Computed values

TaTi5Fe2 (P-4m2)
functional: HSE06
cell volume per atom: 14.9 Å³ per atom

Hf4Zr2FeAs2 (Amm2), ε_[010] = -3%, uniaxial
functional: MACE-MPA-0 (machine-learned potential)
cell volume per atom: 18.7 Å³ per atom

tin(II) selenide (R-3m)
functional: optPBE-vdW
cell volume per atom: 31.0 Å³ per atom
expt.: SnSe (Fm-3m): volume 27.27 Å³/atom (diffraction)

HfZr7C4O (R3m)
functional: r²SCAN
cell volume per atom: 15.6 Å³ per atom

Ca4As2ClI (R3m), R3m order with 10% unlike pairs
functional: MACE-MPA-0 (machine-learned potential)
cell volume per atom: 29.8 Å³ per atom

HfScRu (Pmmm), ε_[010] = -0.75%, uniaxial
functional: MACE-MPA-0 (machine-learned potential)
cell volume per atom: 18.7 Å³ per atom

MgZrZn (P4/nmm)
functional: r²SCAN
cell volume per atom: 19.5 Å³ per atom

Sr2SiPtO6 (I4/m)
functional: r²SCAN
cell volume per atom: 11.2 Å³ per atom

Ge3SiC2 (Imm2), external pressure of 5 GPa
functional: PBEsol
cell volume per atom: 14.8 Å³ per atom

Cr3W6Re2 (C2/m)
functional: r²SCAN
cell volume per atom: 14.6 Å³ per atom

In2AlGa5P6As2 (Pm)
functional: r²SCAN
cell volume per atom: 22.2 Å³ per atom

TiCoCu (I4mm)
functional: SevenNet-l3i5 (machine-learned potential)
cell volume per atom: 12.7 Å³ per atom

Zr6N (P-31m), +0.5% uniaxial strain along [11-20]
functional: r²SCAN
cell volume per atom: 20.8 Å³ per atom

Cs2NaSbO4 (I-4), at 0.5 GPa
functional: PBEsol
cell volume per atom: 21.1 Å³ per atom

copper aluminum telluride (I-42d), ε_[001] = -0.75%, uniaxial
functional: r²SCAN
cell volume per atom: 27.3 Å³ per atom

Y2Zn2Cu (C2/m)
functional: PBEsol
cell volume per atom: 19.9 Å³ per atom

AlAgF6 (R-3), ε_[0001] = -2%, uniaxial
functional: PBEsol
cell volume per atom: 11.9 Å³ per atom

InTlBr6 (R-3)
functional: SevenNet-0 (machine-learned potential)
cell volume per atom: 33.8 Å³ per atom

Sc5Ag4Al (P4/mmm)
functional: PET-OMat-S (machine-learned potential)
cell volume per atom: 20.2 Å³ per atom

NbIrCuAl (P42/mmc)
functional: r²SCAN
cell volume per atom: 14.7 Å³ per atom

Ti7Ni6 (R-3m)
functional: optPBE-vdW
cell volume per atom: 13.8 Å³ per atom

Fe4GaAl5 (P4/mmm), NM calculation
functional: r²SCAN
cell volume per atom: 12.2 Å³ per atom

Ni5AuIn2 (I4/mmm)
functional: r²SCAN
cell volume per atom: 13.6 Å³ per atom

WCoPt6 (Fmmm)
functional: PBEsol
cell volume per atom: 14.5 Å³ per atom